Within r2SCAN, hafnium(IV) nitride in C2/m is found to have a lowest optical phonon at the zone centre (negative if imaginary) of 84.29 cm⁻¹, a mean electronic relative permittivity of 8.543 and a long-wavelength refractive index (mean over directions) of 2.923. Within PBEsol, Cs₂SeI₄ in I4/mmm (-1.2% biaxial strain in the (001) plane) is found to have a lowest optical phonon at the zone centre (negative if imaginary) of 13.55 cm⁻¹, a mean electronic relative permittivity of 4.192 and a long-wavelength refractive index (mean over directions) of 2.047. Experiment gives RuGe (P213) a band gap of 0.15 eV (B20 cubic, ceramic, electrical resistivity). FeSi-type RuGe was studied in HSE12s, where its calculated band gap equals 0.61 eV. Within r2SCAN, GaAlB₂N₄ in Pm is found to have a calculated band gap of 4.47 eV. Within LDA, MgHfF₆ in Fm3̄m is found to have a mean electronic relative permittivity of 2.000, a long-wavelength refractive index (mean over directions) of 1.414 and a birefringence (extraordinary less ordinary index) of 0.000. Cu₂BeSiS₃Se in Cm was studied in r2SCAN, where its density equals 4.068 g/cm³, its mean distance to the nearest neighbour equals 2.194 Å, its lattice constant a equals 7.227 Å, its lattice constant b equals 7.133 Å, its lattice constant c equals 6.473 Å and its β of the conventional cell equals 123.9 °. Within LDA, Na₃Ag₃Sb₂ in R3̄m (+1% uniaxial strain along [0001]) is found to have an energy relative to the unstrained cell of 0.297 meV/atom and a uniaxial stress, positive in tension of 0.455 GPa. Sc3AlPb in Pm-3m was studied in PBEsol, where its bulk modulus equals 50 GPa. Within HSE06, strontium metaborate in Cccm (on the lattice of CaB2O4) is found to have a calculated band gap of 7.55 eV. Within r2SCAN, Ti₃MoN₂ in Imma is found to have a lowest optical phonon at the zone centre (negative if imaginary) of -35.21 cm⁻¹. Within r2SCAN, copper(I) tetrabromoaluminate in I4̄ is found to have a shear modulus (Hill average) of 7.53 GPa, a Young's modulus (Hill average) of 18.28 GPa, an elastic constant C11 of 16.69 GPa, an elastic constant C12 of 2.76 GPa and an elastic constant C13 of 10.48 GPa. Mg3TiPd4 in P4/mmm was studied in r2SCAN, where its volume equals 15.9 Å³/atom.